Calculated properties

YSbTe4 [Pm] | optB86b-vdW | net magnetic moment 0.00 μB per atom
Y₂AlMoO₆ (yttrium aluminum molybdenum oxide) [#14] | r²SCAN+U, with HSE06's ε∞ | static dielectric constant 16.5
Mg2MnNb2O8 [C2/c] | Boltzmann equation in the hybrid HSE06 (remark: without scattering by spins) | ratio of the best direction's lattice thermal conductivity to the worst's at 300 K by the Boltzmann equation in HSE06 1.59 | lattice thermal conductivity in its worst direction at 300 K by the Boltzmann equation in HSE06 3.53 W/(m K) | mean lattice thermal conductivity in HSE06 at 300 K 4.3 W/(m K)
NaGeB₃ [#58], temperature: 300 | Boltzmann equation in r²SCAN | mean lattice thermal conductivity at 300 K by the Boltzmann equation in r2SCAN 2.69 W/(m K) | lattice thermal conductivity in r2SCAN at 300 K in the worst direction 1.80 W/(m K) | ratio of the best direction's lattice thermal conductivity to the worst's at 300 K by the Boltzmann equation in r2SCAN 1.78 | mean width of the phonons, as a share of their frequency, at 300 K by the Boltzmann equation in r2SCAN 5.75 % | share of the lattice thermal conductivity that is tunnelling between modes at 300 K by the Boltzmann equation in r2SCAN 11.22 %
V₄CAs₃ [#194], (101̄0) surface plane | DFT (r2SCAN) | surface energy 1.93 J/m²
Cs₂₈HgZn₇P₁₄ (cesium mercury zinc phosphide) [#148] | hybrid DFT (HSE06) | calculated band gap with spin-orbit coupling 1.52 eV | density 3.72 g/cm³ | energy above competing phases 8 meV/atom
TiTa₃ intermetallic [#12] | isotropic Eliashberg theory in r²SCAN | superconducting temperature by isotropic Eliashberg theory in r2SCAN 11.0 K
ZrHgTl₆ intermetallic [#99] | DFT (r2SCAN) | volume 27.4 Å³ per atom
Cs2Tl2PdSn2Te9 [Fmmm], pair: Cs Tl | a learned potential | cost of the cheapest exchange of two atoms by a learned potential, in cells that it relaxed and DFT didn't 0.19 eV | height of the lowest other order in the smallest cells, or in any if it lies clearly below the crystal, by a learned potential, in cells that it relaxed and DFT didn't 14 meV per atom
ScGaTi₂NbSbO₁₂ [#35], without spin polarization | DFT (r2SCAN) | volume 11.0 Å³ per atom
PbNb₂O₆ (lead niobium oxide) [#60], start: r²SCAN, carriers: holes | G0W0@r²SCAN | assured density-of-states mass of the holes by G0W0 2.20 mₑ | complexity factor of the holes by G0W0 1.4 | assured complexity factor of the holes by G0W0 1.4
Zn₂Pt₂SnO₈ (zinc platinum tin oxide) [#58], without spin polarization | DFT (r2SCAN) | density 8.68 g/cm³ | cohesive energy 4.30 eV/atom
Zn₂SnSiP₄ [#82], temperature: 300, mass of: Si, mass: 74.0 | Boltzmann equation in r²SCAN, with Si's mass set to 74 | mean lattice thermal conductivity at 300 K by the Boltzmann equation in r2SCAN, with one element's mass changed 32.06 W/(m K) | lattice thermal conductivity in its best direction at 300 K by the Boltzmann equation in r2SCAN, with one element's mass changed 32.69 W/(m K) | lattice thermal conductivity in its worst direction at 300 K by the Boltzmann equation in r2SCAN, with one element's mass changed 30.79 W/(m K) | ratio of the best direction's lattice thermal conductivity to the worst's at 300 K by the Boltzmann equation in r2SCAN, with one element's mass changed 1.06 | mean lattice thermal conductivity with one isotope of each element at 300 K by the Boltzmann equation in r2SCAN, with one element's mass changed 34.27 W/(m K) | mean width of the phonons, as a share of their frequency, at 300 K by the Boltzmann equation in r2SCAN, with one element's mass changed 0.79 %
CuHg [Pm-3m] | r²SCAN+rVV10 | density 13.85 g/cm³ | energy above competing phases 151 meV/atom | cohesive energy 2.29 eV/atom | states at Fermi level 0.24 per eV per atom
Ti₂V₃C₅ (titanium vanadium carbide) [#12] | DFT (r2SCAN) | bulk modulus 298 GPa
LiMgCr(PO4)2 [Cm], temperature: 300 | Boltzmann equation in r²SCAN+U (remark: without scattering by spins) | mean lattice thermal conductivity in r2SCAN+U at 300 K 9.50 W/(m K) | lattice thermal conductivity in its worst direction at 300 K by the Boltzmann equation in r2SCAN+U 6.39 W/(m K) | ratio of the best direction's lattice thermal conductivity to the worst's at 300 K by the Boltzmann equation in r2SCAN+U 1.77
TeO₂ [#109] | hybrid DFT (HSE06) | formation energy -0.89 eV per atom [measured: TeO2 (P43212): formation enthalpy = -322.7 kJ/mol (298.15 K)]
LuZn₂Hf₂F₁₅ (lutetium zinc hafnium fluoride) [#21] | PBE0 | net magnetic moment 0.00 μB per atom
UWO6 [P21/c] | r²SCAN+U | net magnetic moment 0.00 μB per atom
GaAl₄P₅ (gallium aluminum phosphide) [#36] | r²SCAN+rVV10 | energy above competing phases 7 meV/atom
Sc5GeSe5 [C2/m], (20-1) surface | DFT (r2SCAN) | surface energy 0.61 J/m²
MgZn₂As₂ (magnesium zinc arsenide) [#142] | r²SCAN+rVV10 | bulk modulus 64 GPa
Ca₂Cu₉Zn₈ intermetallic [#166], (011̄1) surface plane | DFT (r2SCAN) | surface energy 1.26 J/m²
Ti₃Ru₃AsP₂ [#8] | r²SCAN+rVV10 | volume 13.9 Å³ per atom